First-principles data

* Mg4Pd2AgAu [R-3m]: DFT (r2SCAN) interband ε2 (0.5 eV) 58, interband ε2 (0.75 eV) 27, interband ε2 (1 eV) 14, interband ε2 (1.25 eV) 7.3, interband ε2 (1.5 eV) 4.5, interband ε2 (2 eV) 4.9
* Fe2NiGa [I4/mmm]: DFT (r2SCAN) magnetisation 1.36 T, spin polarisation at Fermi level -69 %; vs experiment: Fe2NiGa (inverse Heusler, Hg2CuTi type, F-43m): saturation moment per atom = 1.222 μB (SQUID magnetometry)